First-principles data

- Al4CO4 (Cmc21): PBEsol volume per atom 12.5 Å³/atom [measured: volume = 12.46 Å³/atom (diffraction)]
- rhombohedral Sc4In4Te7Se (R3m): PET-OMAD-S (machine-learned potential) volume per atom 28.7 Å³/atom
- orthorhombic YGe3 (Cmcm), at 8 GPa: SevenNet-l3i5 (machine-learned potential) volume per atom 19.2 Å³/atom
- tetragonal Rb2AgF5 (P4/mmm): PET-OMat-S (machine-learned potential) volume per atom 21.1 Å³/atom